Computed values

## Ca2TiCrO6 (I4/mmm)
PBE+U results
max. atomic spin moment ms: 1.960 Bohr magnetons

## Co2O4PdPt (P2/m, no. 10), +0.75% biaxial strain in the (010) plane
PBE results
remark: doubtful
density of states within about 0.2 eV of the Fermi energy: 0.206 states/eV per atom

## cubic LaAlO3 (Pm-3m)
r2SCAN+D4 results
effective mass of electrons: 0.54 mₑ

## C2SiTa (P6_3mc, no. 186)
PBEsol results
density of states within about 0.2 eV of the Fermi energy: 0.355 states/eV per atom

## Pt (Fm-3m)
LDA results
cell volume per atom: 14.7 Å3/atom
experiment: volume = 15.08 Å³/atom (diffraction)

## Ge2NiPt (Pmn2_1, no. 31), -0.5% biaxial strain in the (001) plane
WC results
density of states within about 0.2 eV of the Fermi energy: 0.336 states/eV per atom
strain energy: 0.623 meV per atom
direction-averaged in-plane stress σip (positive for tension): -1.162 GPa

## LiNb2O6Rb (R32, no. 155)
MACE-MPA-0 (machine-learned potential) results
cell volume per atom: 12.9 Å3/atom

## In4Se3S (P3m1)
PBEsol+D3(BJ) results
effective mass of electrons: 0.07 mₑ

## Bi2Ga2InSb (P3m1, no. 156)
AM05 results
remark: doubtful: it includes the strain energy of another functional's geometry
ΔHf: -0.01 eV/atom

## Ga2InN3 (P-3m1, no. 164), -1% uniaxial strain along [11-20]
PET-OMat-S+D3(BJ) (machine-learned potential) results
cell volume per atom: 10.5 Å3/atom

## B2 nickel monoaluminide, +1% uniaxial strain along [111]
PW91 results
density of states within about 0.2 eV of the Fermi energy: 0.423 states/eV per atom
mean Fermi speed: 6.968 10⁵ m/s
strain energy: 1.024 meV per atom
longitudinal stress in uniaxial tension (+) or compression (−): 2.687 GPa

## ordered Si0.5Ge0.5 (P3m1, no. 156), +2.25% shear strain between [1-100] and [0001]
rSCAN results
computed lowest direct band-gap energy E_dir: 0.792 eV

## B2 CoGa (Pm-3m), +0.8% uniaxial strain along [111]
PBEsol results
density of states within about 0.2 eV of the Fermi energy: 0.618 states/eV per atom
mean Fermi speed: 2.569 10⁵ m/s
strain energy: 0.815 meV per atom
longitudinal stress in uniaxial tension (+) or compression (−): 2.584 GPa

## Ba2O6PbZr (P4/mmm, no. 123), -3% uniaxial strain along [001]
PBEsol results
cell volume per atom: 14.8 Å3/atom

## RuSe2 (Pa-3)
PBE results
cell volume per atom: 18.0 Å3/atom
experiment: volume = 17.42 Å³/atom (diffraction)

## Dy2Hf2O7 (Fd-3m, no. 227), +0.5% uniaxial strain along [110]
PBEsol results
remark: doubtful
strain energy: -11.99 meV per atom

## CaZnO2 (P3m1)
LDA results
computed lowest direct band-gap energy E_dir: 1.401 eV

## lutetium pyrosilicate (C2/m, no. 12)
PET-OMat-S+D3(BJ) (machine-learned potential) results
cell volume per atom: 12.5 Å3/atom
experiment: volume = 12.51 Å³/atom (293 K, diffraction)

## AsCdClHg (P3m1, no. 156), at 1.5 GPa
r²SCAN results
density of states within about 0.2 eV of the Fermi energy: 0.139 states/eV per atom

## AgAlSSe (R3m, no. 160), -3% biaxial strain in the (0001) plane
PET-OMAD-S+D3(BJ) (machine-learned potential) results
remark: without LO-TO splitting
top zone-centre optical mode: 553 cm-1

## CHfSiSn (P3m1, no. 156)
SevenNet-l3i5 (machine-learned potential) results
ΔHf: 0.46 eV/atom

## O6Pb2TiZr (P4/mmm, no. 123)
PBE results
harmonic average of the effective mass of holes over crystal directions: 0.458 mₑ
Hill shear modulus: 83.36 GPa
Hill-averaged Young's modulus: 213.8 GPa
elastic tensor component C11: 276.4 GPa
elastic tensor component C12: 117.7 GPa
experiment: PbZr0.5Ti0.5O3 (alloy): shear modulus = 30 GPa (ceramic, sample possibly porous)

## MoSeTe, sheet, +1.5% biaxial strain in its plane
LAK results
strain energy: 5.539 meV per atom
average in-plane stress (tensile positive): 1.653 N/m

## HgSO4 (F-43m)
r²SCAN results
mass density: 3.286 g/cc
nearest-neighbor distance averaged over all atoms: 1.588 Å
lattice parameter a: 8.432 Å
mean Hg-site bond distance (CN = 4): 2.181 Å
experiment: HgSO4 (rhombic, Pmn21): density = 6.47 g/cm³ (293 K)

## ordered Cd0.5Zn0.5S (R3m, no. 160)
r²SCAN results
energy relative to the P-4m2 ordering: 16.89 meV per atom

## Hf6BiSb (P-6m2), on the lattice of Sc6BiSb
PBE results
nearest-neighbor distance averaged over all atoms: 3.148 Å
mean Hf-site bond distance (CN = 12): 3.192 Å

## CdCrS2 (R3m, no. 160)
LDA results
cell volume per atom: 21.4 Å3/atom

## GaN3Sc2 (P-3m1, no. 164)
SevenNet-0 (machine-learned potential) results
ΔHf: -1.33 eV/atom

## BN2Sc (P-4m2, no. 115)
PBE results
cell volume per atom: 9.9 Å3/atom

## Ge3SiO8 (R-3), +1.6% uniaxial strain along [1-100]
PBE0@PBE results
computed lowest direct band-gap energy E_dir: 3.886 eV

## ordered Hf0.5Zr0.5Se2 (I-4m2, no. 119), at 1.5 GPa
HSE06 results
computed lowest direct band-gap energy E_dir: 0.374 eV

## CaCuOS (Pmmm)
SCAN results
remark: doubtful
density of states within about 0.2 eV of the Fermi energy: 0.213 states/eV per atom